{"formula": "Zr2BS MAX phase", "case": "(0001) face", "xc": "the study of adsorption in HSE06+D4 (starting from r2SCAN's structures)", "E_ads(H) from HSE06+D4 [eV]": -1.17}
{"formula": "monoclinic BaBiBS4", "sg": "C2/m", "case": "neutral Bi-site vacancy (V_{Bi})", "xc": "r2SCAN+rVV10", "vacancy-induced change in total magnetic moment [μ_B]": 1}
{"formula": "La3Pt5", "sg": "P-62m", "xc": "r²SCAN", "bulk modulus [GPa]": 116}
{"formula": "monoclinic rubidium lanthanum tungstate", "sg": "C2/m", "case": "neutral O-site vacancy (V_{O}), at the O-rich extreme", "xc": "r²SCAN", "ΔEf [eV]": 5.15}
{"formula": "tetragonal hafnium silicon telluride", "sg": "P4/nmm", "xc": "r2SCAN+D4", "heat of formation [eV/atom]": -0.81}
{"formula": "orthorhombic scandium(III) telluride", "sg": "Fddd", "case": "Li interstitial (Li_{i})", "xc": "a hydrogen-like model (on r2SCAN+rVV10's band mass)", "remark": "a hydrogen-like estimate", "depth of the donor charge transition level from the CBM [eV]": 0.01, "distance of the deepest charge transition level from the closer band edge [eV]": 0.01}
{"formula": "orthorhombic HfZr2N", "sg": "C222_1", "xc": "r²SCAN", "calculated band gap [eV]": 0.00}
{"formula": "hexagonal Ta4Cu3", "sg": "P6/mmm", "xc": "r²SCAN", "theoretical density [g/cm³]": 14.33, "energy above the lowest-energy combination of other phases [meV atom⁻¹]": 25, "cohesive energy of the solid [eV/atom]": 6.20, "electronic density of states at the Fermi level N(EF) [per eV per atom]": 0.68}
{"formula": "monoclinic Ni5B2", "sg": "C2/c", "case": "(111) face, treated as non-magnetic", "xc": "r²SCAN", "workfunction [eV]": 4.56}
{"formula": "hexagonal Ti2CdN", "sg": "P6_3/mmc", "xc": "r²SCAN", "shear modulus G [GPa]": 92, "modulus of elasticity in tension [GPa]": 227}
{"formula": "Ac7Rh5", "sg": "Cmcm", "xc": "r²SCAN", "calculated band gap [eV]": 0.00}
{"formula": "orthorhombic Cu2MoO4", "sg": "Fddd", "case": "Ni interstitial (Ni_{i})", "xc": "the study of a defect (r2SCAN, against HSE06's band edges)", "formation energy of the defect with the Fermi level at mid-gap, under growth conditions that favour it [eV]": 2.67, "formation energy of the interstitial with the Fermi level at midgap, referenced to the pure element [eV]": 1.55}
{"formula": "tetragonal Y4AsSe3", "sg": "I4/mmm", "xc": "r2SCAN+rVV10", "elongation of the Wulff polyhedron": 1, "flatness of the equilibrium crystal habit": 1.03, "area-averaged γ of the equilibrium crystal shape (ECS) [J m⁻²]": 0.79, "E_form (5 nm NP) [eV/atom]": -1.857, "A({001})/A_total from the Wulff construction [%]": 33.7}
{"formula": "trigonal FeGeSbO6", "sg": "P-31c", "xc": "HSE06", "heat of formation [eV/atom]": -1.53}
{"formula": "ScAu4", "sg": "I4/m", "xc": "r²SCAN", "heat of formation [eV/atom]": -0.58, "lab value": "formation enthalpy = -286.5 kJ/mol (high-temperature direct synthesis calorimetry)"}
{"formula": "rhombohedral Ce2ThB6C3", "sg": "R-3m", "xc": "r²SCAN", "bulk modulus [GPa]": 175}